r2SCAN+D4 gives orthorhombic yttrium monoaluminate a volume of 10.1 Å³/atom. When YAlO3 (P63/mmc) is measured, the volume is 12.34 Å³/atom (diffraction).

r2SCAN0 gives LiCuVO4 [Imma] a volume of 10.0 Å³/atom. Measurements on it find a volume of 10.29 Å³/atom (diffraction).